DFT results

crystal & symmetry & case & expt. & method & remark & result \\
\hline
monoclinic BiSe2 (bismuth diselenide) & C2/m & start: r²SCAN, carriers: electrons & - & G0W0@r²SCAN, with spin-orbit coupling where it matters, averaged at 300 K, over all directions & - & average electron effective mass m_e* from G0W0 0.22 m_0 \\
NbPt5 & Cmmm & - & - & r2SCAN & - & magnetic moment per atom 0.00 Bohr magnetons per atom \\
rhombohedral ScInO3 & R-3 & - & - & G0W0@r²SCAN, with spin-orbit coupling where it matters, at 300 K & - & valence-band density of states mass from G₀W₀ 10.27 m_0 \\
tetragonal LaPd2Al2 & P4/nmm & - & - & r²SCAN, for the best-conducting or the mean polarisation & above a zero of ε1 at 3.17 eV that is too damped to count & energy ħω_pl of the lowest plasma resonance (highest-conductivity or mean polarisation) 12.22 eV \\
KPbBP2O8 & Cc & (100) surface & - & r2SCAN & perhaps lowered by a distortion & E_surf 0.55 J/m^2 \\
tetragonal NaInTe2 & I4/mcm & - & - & G0W0@r²SCAN (with r²SCAN's spin-orbit coupling added) & - & theoretical spin-orbit-corrected G0W0 minimum direct gap 1.92 eV; theoretical difference between the direct and fundamental band gaps (G0W0+SOC) 0.26 eV \\
tetragonal Cu4TiTe4 & I-42m & - & - & r²SCAN+rVV10 & - & E_f -0.33 eV/atom \\
tetragonal MgBeS2 & I-42d & - & - & HSE06 & - & theoretical smallest direct band-gap energy E_g,dir 4.15 eV \\
HgZnTe2 & P-4m2 & - & - & strained cells' levels (r²SCAN, without spin-orbit coupling) & - & electron deformation potential 6.5 eV \\
tetragonal Cu2InBSe4 & I-4 & - & - & r²SCAN+rVV10 & - & magnetic moment per atom 0.00 Bohr magnetons per atom \\
orthorhombic NiGa2O4 (nickel gallate) & Imma & (121) slab & - & r²SCAN+U & - & E_surf 1.68 J/m^2 \\
cubic RbMgBO3(210) surface & P2_13 & - & - & r2SCAN & - & E_surf 0.73 J/m^2 \\
ZrTiAs2 & P63mc & - & - & r2SCAN & - & phonon-limited resistivity at 300 K along the most conductive direction (r2SCAN, with any spin-orbit correction) 36.91 μΩ cm \\
hexagonal K2PbO3 (potassium plumbate) & P6_3/mcm & - & volume 15.87 Å³/atom (diffraction) & r2SCAN & - & volume per atom 16.2 Å³/atom \\
Sc5Ir3 & P63/mcm & - & - & Eliashberg theory (on r²SCAN's linear response, with PBEsol's spin-orbit correction) & - & product λ⟨ω²⟩ of EPC constant and mean square phonon frequency in r2SCAN, with any SOC correction 131 meV²; logarithmic average phonon frequency ω_log 9.7 meV \\
tetragonal Zr3Tc2Pd & P4/mmm & - & - & r2SCAN & - & compression modulus 168 GPa \\
orthorhombic AgCd2GaS4 & Pmn2_1 & - & - & phonons at Γ and the response to a field (r²SCAN) & - & low-frequency dielectric constant used as input to AMSET 8.9; effective polar phonon energy 35 meV \\
tetragonal Cd3BeTe4 & I-42m & - & - & r²SCAN0 & without LO-TO splitting & highest Γ-point phonon frequency 421 cm⁻¹ \\
cubic Zr3AlO(100) surface & Pm-3m & - & - & r2SCAN & - & E_surf 1.32 J/m^2 \\
rhombohedral Ba3Lu4O9 & R3 & - & - & r²SCAN+rVV10 & - & maximum electromechanical coupling coefficient k_t² 0.2 %; maximum longitudinal piezoelectric strain coefficient 2.19 pC/N; maximum longitudinal piezoelectric stress coefficient 0.40 C/m2; maximum e31,f 0.42 C/m2; highest longitudinal piezoelectric g constant 13.0 mV m/N; max. harvester FoM e31,f²/ε 1.1 GPa \\
monoclinic Ba3Si2As4 & C2/c & - & - & a fit to the RPA's screening (on r²SCAN's bands) & - & inverse screening length 1.16 Å⁻¹ \\
tetragonal Hf2MoSi2 & P4/mbm & - & - & r2SCAN & - & magnetic moment per atom 0.00 Bohr magnetons per atom \\
Sc2CoGe2 & P4/mbm & - & - & r2SCAN & - & E_f -0.69 eV/atom \\
monoclinic CrGeO4 & C2/m & - & - & r²SCAN+U, Reuss's bound at 300 K & - & Reuss bound on the bulk modulus at T = 300 K calculated with r²SCAN+U 220.7 GPa \\